First-principles data

compound; symmetry; system; method; remark; result; measured
Ti₆PtIn; Pm-3; at 6 GPa; rev-vdW-DF2; -; volume 16.0 Å³/atom; -
CrNiF₆; R-3; -2% biaxial strain in the (0001) plane; LDA; -; net magnetic moment 0.00 μB/atom; -
W₃Pt₂Ni; P4/mmm; -; PET-OMat-S (machine-learned potential); -; lowest optical phonon at the zone centre (negative if imaginary) 73.29 cm⁻¹; -
NiCu₃O₆; Cmmm; -; r2SCAN+rVV10; -; formation energy -0.69 eV/atom; -
Cu2Au3Sn; Cmmm; -; PET-OMAD-S (machine-learned potential); -; volume 16.1 Å³/atom; -
Pt₅O₈; F-43m; -; MVS; doubtful: the gap is so narrow that the bands may be inverted; hole mass (harmonic mean over directions) 2.736 m_e; -
CaTiIrAl; P4/nmm; -1.5% biaxial strain in the (110) plane; HSE06; doubtful: the average over energy may be far from the value at the Fermi level itself, and can even change the other way; density of states within about 0.2 eV of the Fermi level 0.080 states/eV per atom; -
L12 Pd₃Sn; Pm-3m; +1.5% biaxial strain in the (111) plane; r²SCAN; -; "energy relative to the unstrained cell 5.972 meV/atom; mean in-plane stress, positive in tension 3.843 GPa"; -
Ti₂FePtNi₄Pd₄; P1; on the lattice of Mn2FePtNi4Pd4; r²SCAN; -; computed band gap 0.00 eV; -
Lu2WMo; P4mm; -3% biaxial strain in the (100) plane, other dimensions held; optPBE-vdW; -; "density of states within about 0.2 eV of the Fermi level 0.812 states/eV per atom; mean Fermi velocity 3.498 10⁵ m/s"; -
gamma-MoC; P-6m2; -; PET-OMat-S (machine-learned potential); -; "elastic constant C44 212.4 GPa; Poisson's ratio (Hill average) 0.230; longitudinal speed of sound in a polycrystal 8.694 km/s; transverse speed of sound in a polycrystal 5.147 km/s; elastic Debye temperature 777.7 K"; "MoC (hexagonal): Poisson's ratio = 0.204; MoC (phase not stated): Debye temperature = 620 K"
PtNiGe₂; Pm; +1.2% biaxial strain in the (100) plane; r²SCAN; -; "longest distance from Ge to its first shell of neighbours 2.983 Å; strain normal to the (100) plane -1.293 %"; -
CrPt₅; Pm; +2.4% uniaxial strain along [010]; PET-OMat-S (machine-learned potential); -; "energy relative to the unstrained cell 5.624 meV/atom; uniaxial stress, positive in tension 4.898 GPa"; -
LiTaO3; Cmcm; -; PBEsol; -; "lattice constant a 6.589 Å; lattice constant b 7.526 Å; lattice constant c 5.636 Å; density 5.606 g/cm³; mean distance to the nearest neighbour 1.903 Å; shortest distance from Ta to another atom 1.795 Å"; LiTaO3 (R3c): density = 7450 kg/m³ (single crystal, trigonal 3m)
C₄H₁₂P₁₀S₈; P-1; at 2 GPa; rVV10; -; mean electron effective mass 1.09 m_e; -
CuGaClBr₃; P1; -; PET-OMAD-S (machine-learned potential); -; "shear modulus (Hill average) 6.33 GPa; Young's modulus (Hill average) 15.01 GPa; Poisson's ratio (Hill average) 0.186; longitudinal speed of sound in a polycrystal 2.016 km/s; transverse speed of sound in a polycrystal 1.252 km/s; elastic Debye temperature 135.3 K"; -
BaSrMgGa₂Sb₄; Cm; -; SevenNet-l3i5 (machine-learned potential); doubtful: it relaxed to a cell whose proportions differ from the given one's by over 8%; lowest optical phonon at the zone centre (negative if imaginary) 36.97 cm⁻¹; -
Ir₄CoAl₅; P4/mmm; -1.2% biaxial strain in the (001) plane; SevenNet-0 (machine-learned potential); -; volume 13.3 Å³/atom; -
CdHfPd₂; Fm-3m; -; PBEsol; -; formation energy -0.61 eV/atom; -
Rb3NaAu2P2; Pm; -; PBEsol+D3(BJ); -; mean electron effective mass 0.35 m_e; -
Ge₂SSe; R3m; -; LDA; -; "elastic constant C33 57.12 GPa; elastic constant C44 19.32 GPa; Poisson's ratio (Hill average) 0.310"; -
PtAlO₄; Pmmm; -; r²SCAN; -; "density of states within about 0.4 eV of the Fermi level 0.495 states/eV per atom; energy relative to the I41md order 129.6 meV/atom"; -
HfNbLiCuSn₄; Pmm2; -; optB86b-vdW; -; density of states within about 0.2 eV of the Fermi level 0.265 states/eV per atom; -
KScS₂; P6₃/mmc; -; PBEsol; -; volume 22.2 Å³/atom; KScS2 (R-3m): volume = 22.76 Å³/atom (292 K, diffraction)
Fe₇Ni; Pmmm; -1% biaxial strain in the (100) plane; PET-OMat-S (machine-learned potential); -; volume 11.4 Å³/atom; -
TaPt₃; Fm-3m; -; HISS; -; lowest optical phonon at the zone centre (negative if imaginary) 86.52 cm⁻¹; -
1T-HfS2; P-3m1; +1% uniaxial strain along [0001]; vdW-DF-C09; -; computed band gap 0.78 eV; unstrained HfS2 (1T layered, P-3m1): band gap = 2.0 eV
CaV₂O₆; C2/m; +2.4% biaxial strain in the (001) plane; PBEsol; -; "energy relative to the unstrained cell 3.568 meV/atom; mean in-plane stress, positive in tension 1.856 GPa"; -
TaNbPt₂Se₆Te₂; P3m1; -; PET-OMAD-S (machine-learned potential); doubtful: it includes the strain energy of another functional's geometry; formation energy -0.49 eV/atom; -
Zr2Pt3SSe9; Cm; -; r2SCAN+D3(BJ); -; hole mass (harmonic mean over directions) 0.780 m_e; -
GeSiC; Ima2; at 3 GPa; r2SCAN+D3(BJ); -; density of states within about 0.2 eV of the Fermi level 0.338 states/eV per atom; -
Ta₅AgIn₄; P4/mmm; at 8 GPa; PBEsol; -; density of states within about 0.2 eV of the Fermi level 0.544 states/eV per atom; -